DFT results

DFT-PBEsol gives K3B6O10Cl [R3m] an atomic volume of 13.0 Å³ per atom. In experiments on it, the volume is 12.91 Å³/atom (293 K, diffraction). revPBE gives FeBr2 [P-3m1] (remark: it relaxed far from the starting structure) an atomic volume of 36.0 Å³ per atom. Experiment gives FeBr2 (P-3m1) a volume of 25.63 Å³/atom (293 K, diffraction).